When a (123̄2)-oriented Zr₂W₃Re surface (space group R3̄m, no. 166) is calculated with LDA, the surface energy γ is 3.42 J/m².

We ran r²SCAN on Ca₁₄YRuO₄(O₂)₁₄ (space group I4̄m2, no. 119) and found that its E_f is -2.03 eV per atom.

We ran r²SCAN on PbLaBiO6 (space group P312) and found that its volume is 15.6 Å³ per atom.

When a (101̄4)-oriented KTbS₂ surface (space group R3̄m, no. 166) is calculated with r²SCAN (remark: 4f levels left out), the ionisation energy is 4.98 eV.

When HoSc₇Se₂ (space group Pma2, no. 28) is calculated with r²SCAN, the ⟨γ⟩_Wulff is 0.63 J/m², the fractional area of the dominant set of symmetry-equivalent faces on the Wulff polyhedron is 59 % and the elongation of the equilibrium morphology is 1.08.

When In3RhO6 (space group Ia-3) is calculated with r²SCAN, the E_ST (hole) is 0.08 eV and the self-trapped hole (STH) level above E_v is 0.41 eV.

We ran r²SCAN on HfPt5Ga2 (space group I4/mmm) and found that its bulk modulus B_0 is 221 GPa.

When ordered Mg₀.₅Cd₀.₅Te₀.₅Se₀.₅ (space group R3m, no. 160) is calculated with HSE06, the computed minimum direct band gap is 1.83 eV and the computed band gap with SOC is 1.53 eV.

When ordered Ga₀.₈Al₀.₂N (space group Cmc2₁, no. 36) is calculated with r2SCAN+rVV10, the mass density is 5.62 g/cm^3, the ΔE vs. competing phases is 2 meV/atom and the cohesive energy E_c is 4.89 eV per atom.

We ran r2SCAN+rVV10 on CsMgScSe₂S (space group P2/m, no. 10) and found that its E_f is -1.73 eV per atom.

When Mg₂RhCuSb₂ (space group I4̄2d, no. 122) is calculated with r2SCAN+rVV10, the shear modulus G is 41 GPa and the Young's modulus E is 108 GPa.

We ran r2SCAN+rVV10 on NiAs-type scandium monotelluride and found that its E_f is -1.36 eV per atom.

When NiHf₃₁O₆₄ (space group Cm, no. 8) is calculated with r²SCAN, the volume is 11.1 Å³ per atom.

We ran RPBE on a (001)-oriented Au₂GaGe₃As surface (space group Pmma, no. 51) and found that its energy of adsorption of OOH (GGA-RPBE) is 4.46 eV.

We ran the study of doping limits (r2SCAN+rVV10, against HSE06's band edges) on TaNCl₂ (space group P6₃/m, no. 176) and found that its E_CBM − E_pin for n-type doping is -0.03 eV.

When K₄Ga₂O₃(O₂)₂ (space group P1̄, no. 2) is calculated with r²SCAN, the bulk modulus B_0 is 36 GPa.

We ran r²SCAN on Ni₂₅Si₉ (space group P3̄, no. 147) and found that its root mean square Fermi velocity is 1.99 10⁵ m/s, its ħω_p,a is 2.47 eV, its b-axis plasma energy ħω_p is 2.47 eV and its Drude plasma frequency for E ∥ c is 2.00 eV.

When Cuᵢ in molybdic anhydride (space group I23, no. 197) is calculated with SCAN (remark: in a cell of 16 atoms), the effective volume of one added copper atom is -7.8 Å³.

When LiMg₂Hf₂TaN₆ (space group Fddd, no. 70) is calculated with r²SCAN, the net spin moment is 0.00 μB per atom.

When Sr₂La₂CoFeO₈ (space group Amm2, no. 38) is calculated with HSE06 (on a learned potential's structures, which DFT didn't relax again where its forces were small, with any size correction from that potential's own relaxations, and in HSE06's lattice) (remark: here with no correction for the supercell's size), the O vacancy migration barrier along the lowest-energy path (HSE06) is 0.67 eV.

When LuSnF7 (space group P21/c) is calculated with r²SCAN, the mass density is 5.60 g/cm^3, the ΔE vs. competing phases is -67 meV/atom and the cohesive energy E_c is 5.00 eV per atom.

When a (101)-oriented Cs₂K surface (space group P4₂/mnm, no. 136) is calculated with r²SCAN, the work function Φ is 1.98 eV.

When RhCu₃H (space group R3m, no. 160) is calculated with r²SCAN, the shear modulus G is 60 GPa and the Young's modulus E is 161 GPa.

When Lu₂O₂Te (space group Amm2, no. 38) is calculated with r²SCAN, the bulk modulus B_0 is 93 GPa.

When the (100) surface of Ba19Se21 (space group C2/m) is calculated with the study of adsorption in HSE06 (starting from r2SCAN+rVV10's structures), the DFT-HSE06 adsorption energy of atomic hydrogen is 0.42 eV.

We ran HSE06+D3 on copper monobromide (space group Pnma, no. 62) and found that its net spin moment is 0.00 μB per atom.

We ran r²SCAN on Sb₂SiO₅ (space group P2₁/c, no. 14) and found that its E_f is -1.96 eV per atom.

We ran r²SCAN on Al₈Sb₂Te₉ (space group P2₁, no. 4) and found that its net spin moment is 0.00 μB per atom.

We ran r²SCAN on Ta₃B₂C₂ (space group R3̄m, no. 166) and found that its mass density is 13.63 g/cm^3, its cohesive energy E_c is 8.04 eV per atom and its N(E_F) is 0.335 per eV per atom.

We ran r²SCAN on EuPd₃O₄ (space group Pm3̄n, no. 223) (remark: the magnetic order is undecided) and found that its largest site-resolved magnetic moment is 6.38 Bohr magnetons, its magnetic polarization J is 0.76 T, its absolute spin polarisation at the Fermi level is 62 % and its E(lowest non-FM order) − E(FM) is 5 meV per magnetic atom.

When CaLaGaHfO6 (space group Pc) is calculated with a hybrid's calculation of manganese's light (HSE06 ΔSCF on r2SCAN+U's structure, scaled to measurement), the emission energy E_em of Mn²⁺ is 2.12 eV.

We ran GGA-PBEsol on the (100) surface of VSeS (space group Imma) and found that its work function Φ is 5.36 eV.